Computed values

RbClF2 (R-3m)
functional: r²SCAN
computed min. direct gap: 4.084 eV

Cu2HgBrCl2I (P1), +1.6% (001) biaxial strain, out-of-plane dimension fixed
functional: r²SCAN
computed min. direct gap: 0.413 eV

ordered Sc0.25In0.25Al0.5N (R-3m), at 7.5 GPa
functional: GGA-PBEsol
computed min. direct gap: 2.307 eV

sodium lanthanum indium chloride NaLaIn2Cl6 (R3)
functional: HSE
computed min. direct gap: 4.721 eV
orientationally averaged effective hole mass (harmonic average): 5.408 mₑ
Hill shear modulus: 5.20 GPa
E_Hill: 13.74 GPa
elastic tensor component C11: 22.98 GPa
elastic tensor component C12: 13.98 GPa

ZnSe (P3m1)
functional: HSE
computed min. direct gap: 2.461 eV
expt.: ZnSe (cubic, F-43m): band gap 2.8 eV

Cs2HfBr6 (P-3m1)
functional: GGA-PBEsol
computed min. direct gap: 3.214 eV

ordered MgSnP1.5As0.5 (C2)
functional: SOGGA
computed min. direct gap: 1.103 eV

lanthanum silver cadmium arsenide LaAgCdAs2 (P3m1), constrained to the LaAgCdP2 lattice
functional: DFT-LDA
computed min. direct gap: 0.493 eV

CsRbHOCl (P1), biaxially strained by +0.75% in the (001) plane
functional: GW (G0W0@HSE06)
computed min. direct gap: 6.100 eV

ordered Mg0.5Zn0.5O (P4/nmm), at 3 GPa
functional: PBEsol+U
computed min. direct gap: 3.154 eV
expt.: Mg0.5Zn0.5O (alloy, P63mc): band gap 4.5 eV (film)

ordered Mg0.8Zn0.2S0.6Se0.4 (R3m), biaxially strained by -1% in the (0001) plane
functional: HSE
computed min. direct gap: 3.275 eV

barium zinc platinum oxide BaZnPt2O6 (Amm2)
functional: DFT-LDA
computed min. direct gap: 0.863 eV

CdAlNO (Pmc21)
functional: HSE
computed min. direct gap: 2.731 eV

Bi2GeO5 (Cmc21), biaxially strained by +2% in the (001) plane
functional: DFT-LDA
computed min. direct gap: 2.522 eV
expt.: Bi2GeO5 (orthorhombic, Cmc21): optical gap 3.35 eV (powder, nanostructure, from absorption edge near 370 nm, nanosheet microflowers, UV-vis diffuse reflectance)

BaPtTeO6 (P312)
functional: DD-r²SCANH
computed min. direct gap: 4.952 eV

ordered Al2Se1.5S1.5 (Cm)
functional: GW (G0W0@r²SCAN)
computed min. direct gap: 2.787 eV

ordered Cd0.2Mg0.8S0.2Se0.8 (I-4m2)
functional: evGW@r²SCAN
computed min. direct gap: 3.922 eV

ordered Sc0.6Ga0.4N (C2/m)
functional: GGA-PBEsol
computed min. direct gap: 1.447 eV

CuAgGa2S2Se2 (P1), constrained to the CuAgIn2S2Se2 lattice
functional: HSE
computed min. direct gap: 1.246 eV

CN6O (Pnma), at 2 GPa
functional: HSE06+D3(BJ)
computed min. direct gap: 4.938 eV

Sc3Al2N5 (C2/m)
functional: HSE
computed min. direct gap: 2.711 eV

Cs2InBiIBr5 (P1)
functional: DD-r²SCANH+SOC
remark: doubtful: the k-mesh, or the interpolation on it, may be too coarse
computed min. direct gap: 0.373 eV

RbO2Cl (C2/c)
functional: GAM
computed min. direct gap: 2.890 eV

ordered Mg0.25Cd0.25Hg0.5Se (I-42m), +1.6% strain along [100], no Poisson relaxation
functional: HSE
computed min. direct gap: 1.026 eV
ΔE vs. the undeformed cell: 1.422 meV per atom
uniaxial tensile stress (negative in compression): 0.991 GPa

Ag2ZnSiS4 (Pmn21), -1% biaxial strain in the (001) plane
functional: B1WC
computed min. direct gap: 2.475 eV
expt.: unstrained Ag2ZnSiS4 (Pc): optical gap 3.28 eV (at an unstated temperature, by diffuse reflectance spectroscopy)

H4PbNCl3 (R3)
functional: DD-RSH-CAM
computed min. direct gap: 4.782 eV

ordered Si0.5Ge0.5 (Pmma), at 2 GPa
functional: HSE
computed min. direct gap: 1.160 eV

K5AgO2S (P4/mmm)
functional: HSE
computed min. direct gap: 2.938 eV
Hill shear modulus: 11.86 GPa
E_Hill: 30.94 GPa
elastic tensor component C11: 48.32 GPa
elastic tensor component C12: 8.05 GPa
elastic tensor component C13: 16.23 GPa

Ba2BiTaO6 (R-3), at 5 GPa
functional: rVV10
computed min. direct gap: 2.539 eV
expt.: Ba2BiTaO6 (R-3): band gap 3.2 eV (film, 40 nm, optical absorption)

barium tantalum niobium oxide BaTaNbO6 (Cm), uniaxially strained by +0.75% along [001]
functional: RS-DDH
computed min. direct gap: 6.183 eV

TeO2 (C2), at 1.5 GPa
functional: GGA-PBEsol
computed min. direct gap: 2.696 eV
expt.: TeO2 (alpha-TeO2 (paratellurite), P41212) at ambient pressure: smallest direct gap 3.79 eV (powder, diffuse reflectance spectroscopy)

anatase TiO2, uniaxially strained by +0.75% along [100]
functional: GGA-PBEsol
computed min. direct gap: 2.421 eV
expt.: unstrained TiO2 (anatase, I41/amd): smallest direct gap 3.5 eV